HSE06+D3 run on C12H10Cl2HgN2O4 (P-1), at a pressure of 0.5 GPa finished: mean atomic volume = 10.9 Å3/atom [measured: C12H10Cl2HgN2O4 (P-1) at ambient pressure: volume 11.63 Å³/atom (298 K, diffraction)]
PET-OMat-S (machine-learned potential) run on TaMo2Si3C6 (P3m1) finished: frequency of the lowest Γ-point optical mode (negative values denote imaginary frequencies) = 54.72 1/cm
TM run on IrSbTe (P2_13), (111) in-plane biaxial strain of +1% finished: hole effective mass (harmonic mean over directions) = 0.275 m0
DFT (r2SCAN) run on USb2 (Pnma) finished: density of electronic states g(E) within roughly 0.4 eV on either side of the Fermi level = 0.816 states/eV per atom, maximum site-projected spin moment = 2.415 Bohr magnetons [measured: USb2 (P4/nmm): ordered moment 1.88 μB (for U)]
hybrid DFT (HSE06) run on MgAl2Se4 (Ima2), Ima2-ordered finished: energy relative to the P-42m ordering = 32.07 meV per atom
DFT (r2SCAN) run on pyrite-type ZnO2, uniaxial [110] strain of +3% finished: crystal density = 5.497 g cm⁻³, mean nearest-neighbor separation = 1.690 Å, shortest Zn nearest-neighbour distance = 2.076 Å, maximum first-shell Zn–neighbour separation r_max = 2.132 Å, average lateral strain = -0.916 % [measured: unstrained ZnO2 (Pa-3): density 5.5 g/cm³ (298 K)]
r²SCAN+SOC run on RbKPb2P2 (P3m1), lattice fixed to that of RbKPb2As2 finished: calculated band gap Eg = 0.51 eV
PET-OMAD-S (machine-learned potential) run on B3Al4As6Bi (Imm2) finished: mean atomic volume = 19.6 Å3/atom
LDA+SOC run on YSi2 (P6/mmm), uniaxial [0001] strain of +2% finished: calculated band gap Eg = 0.00 eV [measured: unstrained YSi2 (phase not stated): band gap 0 eV (metallic, no gap)]
MACE-MPA-0 (machine-learned potential) run on HgS (P3m1) finished: mean atomic volume = 27.1 Å3/atom [measured: HgS (F-43m): volume 25.05 Å³/atom (diffraction)]
DFT (r2SCAN) run on Ba2SiO4 (P21/m), -2.4% biaxial strain in the (100) plane finished: calculated minimum direct energy gap = 5.378 eV
DFT (r2SCAN) run on Sn2WMoTe8 (P3m1) (remark: doubtful: it includes the strain energy of another functional's geometry) finished: E_form = 0.00 eV atom⁻¹
DFT (PBEsol) run on PbMg7S6Se2 (P3m1), lattice fixed to that of CdMg7S6Se2 finished: CBM effective mass = 1.25 m0
r²SCAN+rVV10 run on Al3PSeS2 (Cm) finished: mean atomic volume = 23.1 Å3/atom
DFT (r2SCAN) run on Ba2NiP2 (I4/mmm), at 1 GPa finished: calculated band gap Eg = 0.00 eV
DFT (r2SCAN) run on BaCu2InSe3S (Cm), -4.5% uniaxial strain along [010] finished: maximum first-shell Ba–neighbour separation r_max = 3.524 Å, average lateral strain = 2.136 %
DFT (r2SCAN) run on Cr2Ir (Fd-3m), (001) in-plane biaxial strain of +1% finished: mean atomic volume = 12.3 Å3/atom
SCAN run on CaNiF6 (R-3), (11-20) in-plane biaxial strain of +1.2% finished: calculated minimum direct energy gap = 2.605 eV
CHGNet 0.3.0 (machine-learned potential) run on Hg7O3Cl2 (Pbcm) (remark: without LO-TO splitting) finished: maximum zone-center phonon frequency (no LO-TO splitting) = 434 1/cm
r²SCAN+D3(BJ)-ATM run on C9H5F3MoO3 (P1) finished: calculated band gap Eg = 3.30 eV
DFT (PBEsol) run on PbBF5 (Pmn2_1) finished: E_form = -2.67 eV atom⁻¹
DFT (r2SCAN) run on Ta2TiBi (Cmcm), lattice fixed to that of Hf2TiBi finished: density of electronic states g(E) within roughly 0.2 eV on either side of the Fermi level = 0.738 states/eV per atom
DFT (r2SCAN) run on IrNiCu3Al5 (P4mm) finished: frequency of the lowest Γ-point optical mode (negative values denote imaginary frequencies) = 74.62 1/cm
rMS-RPBEl run on Ba2HfMoO6 (Fm-3m) finished: mean atomic volume = 14.0 Å3/atom